First-principles data

PdPtSn2 [Pmn21] / PBEsol / DOS within ~0.2 eV of E_F 0.249 states/eV per atom
SnTiS4, sheet / PBE / DOS within ~0.2 eV of E_F 0.135 states/eV per atom
PtPd5Ge3 [Amm2] / PBEsol / DOS within ~0.2 eV of E_F 0.238 states/eV per atom
γ′-Fe4C / LDA / DOS within ~0.2 eV of E_F 1.112 states/eV per atom / spin polarization near E_F -63.18 % / largest single-site spin moment (m_max) 2.890 Bohr magnetons
L12 GaFe3 / revTPSS / DOS within ~0.2 eV of E_F 0.435 states/eV per atom / average v_F 2.954 10⁵ m/s / spin polarization near E_F -34.66 % / largest single-site spin moment (m_max) 2.352 Bohr magnetons; vs observed: GaFe3 (Fm-3m): ordered moment = 1.7 μB (for Fe)
AlPtMnTa [F-43m] / r2SCAN / DOS within ~0.2 eV of E_F 0.578 states/eV per atom / average v_F 2.648 10⁵ m/s / spin polarization near E_F 67.41 % / largest single-site spin moment (m_max) 0.956 Bohr magnetons
InTiAs2 [P3m1] / MS2 / DOS within ~0.2 eV of E_F 0.374 states/eV per atom / average v_F 2.565 10⁵ m/s / spin polarization near E_F 90.24 % / largest single-site spin moment (m_max) 0.738 Bohr magnetons
Cu2NbTi [P4mm], cell parameters taken from TiMoCu2 / r2SCAN / DOS within ~0.2 eV of E_F 0.544 states/eV per atom / average v_F 3.510 10⁵ m/s